Simulation summary

| Crystal | Symmetry | System | Method | Remark | Result | measured |
|---|---|---|---|---|---|---|
| Mg6Si2N | Fm-3m | - | r2SCAN | - | lattice constant a 8.445 Å; density 2.383 g/cm³; mean distance to the nearest neighbour 2.283 Å | - |
| Ge2 O7 Ti2 | C2/m | - | PBEsol | - | longitudinal speed of sound in a polycrystal 6.973 km/s; transverse speed of sound in a polycrystal 3.392 km/s; elastic Debye temperature 497.8 K | - |
| Al3 Co6 Cr1 V2 | Immm | - | PET-OMat-S (machine-learned potential) | - | bulk modulus 192 GPa | - |
| cobalt distannide (CoSn2) | Fm-3m | - | r2SCAN | - | volume 19 Å³/atom | CoSn2 (I4/mcm): volume 18.42 Å³/atom (diffraction) |
| Lu2 S7 Si2 | C2/m | - | HSE06 | doubtful: it includes the strain energy of another functional's geometry | formation energy -1.2 eV/atom | - |
| C1 Ir2 N3 Pt2 Sr4 | Fmmm | - | r2SCAN | - | volume 19 Å³/atom | - |
| B1 In1 Ta3 | Pm-3m | - | LDA | - | lowest optical phonon at the zone centre (negative if imaginary) 96.75 cm⁻¹ | - |
| Bi2 In3 | P-3m1 | constrained to the In3Sb2 lattice | HSE06 | - | density of states within about 0.2 eV of the Fermi level 0.328 states/eV per atom | - |
| Mg1 Rh1 Ti2 | P4mm | at 6 GPa | r2SCAN | - | lowest optical phonon at the zone centre (negative if imaginary) 170.4 cm⁻¹ | - |
| SiSn | Imm2 | -4.5% uniaxial strain along [001] | PBEsol | - | energy relative to the unstrained cell 12.02 meV/atom; uniaxial stress, positive in tension -2.825 GPa | - |
| zirconium tungstate (ZrW2O8) | C2/m | - | HSE06 | - | calculated band gap 4.9 eV | ZrW2O8 (P213): band gap 4.0 eV |
| Be2Zn3S2Se3 | R3m | - | r2SCAN+rVV10 | - | calculated smallest direct gap 2.642 eV | - |
| Au2 Cs3 K1 P2 | Pm | - | r2SCAN | - | volume 34 Å³/atom | - |
| hexagonal diamond silicon | P6_3/mmc | uniaxial strain ∥ [0001]: +0.5% | LDA | - | volume 20 Å³/atom | unstrained Si (Fd-3m): volume 20.02 Å³/atom (298 K, diffraction) |
| LiY4Zn2Al | R-3m | - | r2SCAN | - | density 4.584 g/cm³; mean distance to the nearest neighbour 3.096 Å; lattice constant a 5.097 Å; lattice constant c 25.13 Å; mean distance from the Li site to its 14 nearest neighbours 3.327 Å | - |
| Au4 Pd1 Sn1 | C2/m | under biaxial strain of +2.25% in the (010) plane | BEEF-vdW | - | volume 19 Å³/atom | - |
| B20 MnSi | P213 | +1.5% biaxial strain in the (001) plane | LDA | - | net magnetic moment 0.8 μB/atom | unstrained MnSi (P213): saturation moment per atom 0.2 μB (magnetization measurement) |
| O5 Se1 Sr1 Zn1 | C2/c | - | PBEsol | - | volume 12 Å³/atom | - |
| As1 Cs1 H1 K1 | P3m1 | - | HSE06 | - | volume 35 Å³/atom | - |
| Mg4 Se3 Te1 | Pm-3m | - | r2SCAN | - | calculated band gap 1.8 eV | - |
| Al1 F6 Ir1 | R-3 | - | PBEsol | - | shear modulus (Hill average) 40.78 GPa; Young's modulus (Hill average) 95.84 GPa; highest zone-centre vibration of the computed cell 663.7 cm⁻¹; energy of mixing from IrF3 and AlF3 in the R-3c structure 51.63 meV/atom; longitudinal speed of sound in a polycrystal 4.131 km/s; transverse speed of sound in a polycrystal 2.592 km/s | - |
| Al2 B2 In1 N5 | Imm2 | - | LDA | - | calculated smallest direct gap 2.289 eV | - |
| Hg1 W8 | I4/mmm | uniaxial strain ∥ [001]: +2.4% | PBEsol | - | lowest optical phonon at the zone centre (negative if imaginary) 66.87 cm⁻¹ | - |
| Al1 Cs1 Te2 | I4/mcm | - | r2SCAN | - | calculated band gap 2.4 eV | - |